Simulation summary

At the DFT-r2SCAN level, the (40$\bar{1}$) surface plane of NbAs$_2$ (C2/m) shows a specific surface energy of 1.36 J m-2.
At the DFT-r2SCAN level, CaFe$_2$O$_4$ (Pnma) shows a magnetization M of 0.00 μ_B/atom.
At the Meep, on r2SCAN+rVV10 level, CsSn$_6$Te$_8$ (P$\bar{3}$) shows a wire-grid extinction ratio (ER) at λ = 248 nm of 23.6 dB and a transmission of the wire grid at 248 nm of 51 %.
According to the Boltzmann equation for a metal (on r2SCAN's electron-phonon coupling, with PBEsol's spin-orbit correction), CaTa$_2$Ru$_3$ (P$\bar{3}$m1) (spin-orbit: if heavy) has an intrinsic (phonon-limited) resistivity ρ$_e$-ph at T = 300 K (r²SCAN plus SOC correction, if any) of 13.03 uOhm cm, an electrical resistivity due to phonon scattering at 300 K in the direction of highest conductivity (r²SCAN plus any spin-orbit coupling correction) of 12.95 uOhm cm, a ratio of worst-direction to best-direction resistivity in r2SCAN, after any SOC correction of 1.01, an electron mean free path λ at 300 K (r2SCAN, with any SOC correction) of 23.7 nm, an electron mean free time in the Drude model at 300 K of 26.78 fs and a line resistivity at 8 nm linewidth and 300 K (square cross-section, r2SCAN with any spin-orbit coupling correction) of 35.5 uOhm cm.
At the DFT-r2SCAN level, Zn$_3$BeSe$_4$ (R3m) shows a heat of formation of -0.84 eV/atom.
At the r2SCAN+U level, CaV$_2$(AsO$_4$)$_2$F$_2$ (C2) shows a modulus of rigidity (G) of 41 GPa and an E of 106 GPa.
According to r2SCANh, ZnAlSbTe (R3m) has a static dielectric constant of 10.7.
According to r2SCANh, Ti$_3$GeO$_8$ (Amm2) has a high-frequency dielectric constant of 5.61, a frequency of the softest optical mode at the Brillouin-zone center of 109 cm-1 and an ω$_{max}$(Γ) with LO–TO splitting of 855 cm-1.
At the anisotropic Eliashberg theory in r2SCAN level, SmAuAs$_2$ (Pnma) shows a T$_c$ (anisotropic Eliashberg, r2SCAN) of 0.4 K.
According to r2SCAN+rVV10, CaCd$_3$Se$_4$ (P$\bar{4}$3m) has a bulk modulus B of 48 GPa.
At the DFT-r2SCAN level, WFe$_2$ Laves phase shows a largest atomic magnetic moment of 2.66 μ_B, a μ_0M_s of 1.56 T, a Fermi-level spin polarization magnitude of 10 % and a lowest energy among non-FM spin configurations, referenced to FM of 43 meV per magnetic atom.
At the AMSET without the carriers' screening of phonons (r2SCAN's bands fitted to HSE06's, with spin-orbit coupling) level, Ag2ZnSnS4 (I-42m) shows a Fröhlich scattering fraction for electrons in the impurity-free crystal at 300 K of 89 %, a ratio of the maximum n-type power factor along the best axis to the worst-axis power factor at the same carrier concentration (AMSET, 300 K) of 1.2, an AMSET power factor at 300 K and optimal electron doping along the most favourable axis of 3.6 μW/(cm K²), an AMSET n-type conductivity at 300 K for n = 10¹⁹ cm⁻³ of 251 S/cm and an electron mobility at n = 10¹⁹ cm⁻³ and 300 K (AMSET) of 157 cm²/(V s).
According to r2SCAN+rVV10, for one domain at 0 K, Gd$_3$AlO$_6$ (Cmc2$_1$) has an unsigned longitudinal piezoelectric modulus d in the c direction of 1.0 pC/N.
At the DFT-r2SCAN level, NbSi (Pnma) shows a modulus of rigidity (G) of 103 GPa and an E of 262 GPa.
According to DFT-HSE06, Pr$_2$O$_2$Te (I4/mmm) has a volume of 21.8 A^3/atom. As measured, it has a volume of 21.16 Å³/atom (diffraction).
At the HSE06 with spin-orbit coupling where it matters, averaged at 300 K, over all directions level, Zn3Al2Te6 (R3) shows an avg. m$_h$* at the HSE06 level of 0.79 m_e.
According to r2SCAN+rVV10, Ba$_3$Si$_2$As$_4$ (C2/c) has a volume of 30.2 A^3/atom. Experimentally, Ba3Si2As4 (C2/c) has a volume of 30.00 Å³/atom (diffraction).
According to DFT-r2SCAN, SrCu9Zn2 (I41/amd) has a modulus of rigidity (G) of 43 GPa and an E of 114 GPa.
According to AMSET without the carriers' screening of phonons (r2SCAN's bands fitted to HSE06's, with spin-orbit coupling), Ga4SnSe7 (Pc) has a relative contribution of polar optical phonons to hole scattering in the pure crystal at 900 K of 98 %, a ratio of the maximum p-type power factor along the best axis to the worst-axis power factor at the same carrier concentration (AMSET, 900 K) of 2.4, a doping-optimised p-type AMSET power factor along the most favourable axis at 900 K of 2.0 μW/(cm K²), an AMSET-predicted p-type electrical conductivity at a carrier density of 10¹⁹ cm⁻³ and T = 900 K of 1 S/cm and a μ$_h$ (p = 10¹⁹ cm⁻³, 900 K, AMSET) of 0.0 cm²/(V s).
At the DFT-r2SCAN level, Na2BeSiO4 (P21/c) shows a calculated density of 2.85 g/cm³, an energy above the convex hull of competing phases of -19 meV atom⁻¹ and an E$_{coh}$ of 5.43 eV/atom.
According to AMSET without the carriers' screening of phonons (r2SCAN's bands fitted to HSE06's, with spin-orbit coupling), Tl2BiSbTe4 (P2/m) has a polar optical phonon scattering rate of holes in the pure crystal at 900 K of 122.0 per ps.
At the DFT-r2SCAN level, USi$_3$ (Pm$\bar{3}$m) shows a bulk modulus B of 122 GPa.
According to DFT-r2SCAN, MnPd3Ge2 (Pnma) has a volume of 15.1 A^3/atom.
At the DFT-r2SCAN level, the (210) surface plane of BaIn$_2$P$_2$ (P2$_1$/m) shows a specific surface energy of 0.47 J m-2.